First-principles data

Compound & Space group & System & Functional & Result & measured \\
\hline
D022 Al3Nb & I4/mmm, tetragonal & - & DFT-r2SCAN & atomic volume 15.7 Å^3/atom & - \\
KLaO2 & P63/mmc & - & DFT-r2SCAN & calculated E_gap 4.26 eV & - \\
NbO2PSr & P4/mmm, tetragonal & - & DFT-r2SCAN & ΔE_f -2.15 eV/atom & - \\
Al4Ni & I4/m, tetragonal & +1.2% biaxial strain parallel to (001) & OFR2 & density of states within about 0.2 eV of the Fermi energy 0.425 states/eV per atom & - \\
Al2GaSe3 & C2/m, monoclinic & lattice parameters set to Al2GaS3 values & rev-vdW-DF2 & calculated E_gap 1.20 eV & - \\
Al10TiW & P312, trigonal & - & DFT-r2SCAN & ΔE_f -0.20 eV/atom & - \\
PbTe & P6_3/mmc, hexagonal & initial structure: wurtzite & DFT-PBEsol & calculated E_gap 1.03 eV & PbTe (rock salt, Fm-3m): band gap = 0.19 eV (4 K, earlier experiment) \\
O2Se & P2_12_12_1, orthorhombic & P = 3 GPa & r²SCAN0 & calculated E_gap 5.90 eV & - \\